Calculated properties

AgNi in R-3m, no. 166 by SevenNet-l3i5 (machine-learned potential) -> mean atomic volume 15 Å^3/atom
InK3Cl6 in Fm-3m, no. 225 by PBEsol -> mean atomic volume 31 Å^3/atom; vs measured: InK3Cl6 (P21/c): volume 27.65 Å³/atom (295 K, diffraction)
germanium by GFN1-xTB (tight binding) -> mean atomic volume 24 Å^3/atom; vs measured: volume 22.64 Å³/atom (298 K, diffraction)
L12 PtFe3 by r2SCAN -> mean atomic volume 13 Å^3/atom; vs measured: volume 14.49 Å³/atom (diffraction)
indium in Im-3m, no. 229 by rSCAN -> mean atomic volume 27 Å^3/atom; vs measured: In (I4/mmm): volume 26.14 Å³/atom (diffraction)
MgCuO2 in Pmn21 by PBE (remark: doubtful) -> mean atomic volume 12 Å^3/atom
ordered In0.25Ga0.5Al0.25Te in P3m1, no. 156 by PET-OMat-S+D3(BJ) (machine-learned potential) -> mean atomic volume 31 Å^3/atom
AlNiSm3S7 in P63, no. 173 by PBE -> mean atomic volume 21 Å^3/atom
NiCoSi4 in C2/m, no. 12, uniaxial strain ∥ [001]: -1.5% by PBE -> mean atomic volume 13 Å^3/atom
Pt5La in P6/mmm, no. 191 by PET-OMat-S (machine-learned potential) -> mean atomic volume 19 Å^3/atom; vs measured: volume 18.42 Å³/atom (diffraction)
strontium titanate in Amm2, no. 38, uniaxial strain ∥ [001]: +1.5% by PET-MAD-S 1.6 (machine-learned potential) -> mean atomic volume 12 Å^3/atom; vs measured: unstrained SrTiO3 (Pm-3m): volume 11.91 Å³/atom (diffraction)
orthorhombic ZnSb in Pbca, -1% uniaxial strain along [100] by r²SCAN+rVV10 -> mean atomic volume 24 Å^3/atom; vs measured: unstrained ZnSb (Pbca): volume 24.41 Å³/atom (diffraction)
Zn2GaAl3O8 in Cm, -1% uniaxial strain along [001] by SevenNet-l3i5 (machine-learned potential) -> mean atomic volume 10 Å^3/atom
ordered Ge0.25Si0.75O2 in P2/m, no. 10 by PET-MAD-S 1.6+D3(BJ) (machine-learned potential) -> mean atomic volume 8 Å^3/atom
Nd3Ni2Ga9 in Immm by PBE -> mean atomic volume 19 Å^3/atom
ordered Cd0.5Zn0.5Te in R3m, no. 160 by PET-MAD-S 1.6 (machine-learned potential) -> mean atomic volume 32 Å^3/atom
Ti3La2Na2O10 in I4/mmm, no. 139, P = 4 GPa by PET-OMat-S (machine-learned potential) -> mean atomic volume 12 Å^3/atom; vs measured: Ti3La2Na2O10 (I4/mmm) at ambient pressure: volume 12.36 Å³/atom (diffraction)
PbSnSe2 in R-3m, +1.2% uniaxial strain along [11-20] by PBEsol -> mean atomic volume 28 Å^3/atom
TiW4 in C2/m, -0.75% uniaxial strain along [010] by PBE -> mean atomic volume 16 Å^3/atom
W3Ti4MoSi8 in Pm, +0.8% biaxial strain in the (010) plane by r2SCAN -> mean atomic volume 14 Å^3/atom
Si3C in R3m by LDA -> mean atomic volume 14 Å^3/atom
Mg3PSb in P3m1, no. 156, P = 6 GPa by PET-MAD-S 1.6+D3(BJ) (machine-learned potential) -> mean atomic volume 20 Å^3/atom
2H delafossite copper indium oxide, -0.8% biaxial strain parallel to (11-20) by PET-MAD-S 1.6+D3(BJ) (machine-learned potential) -> mean atomic volume 13 Å^3/atom; vs measured: unstrained CuInO2 (R-3m): volume 13.60 Å³/atom (diffraction)
InTe in R3m by PBE+D3(BJ) -> mean atomic volume 35 Å^3/atom; vs measured: InTe (Fm-3m): volume 29.22 Å³/atom (diffraction)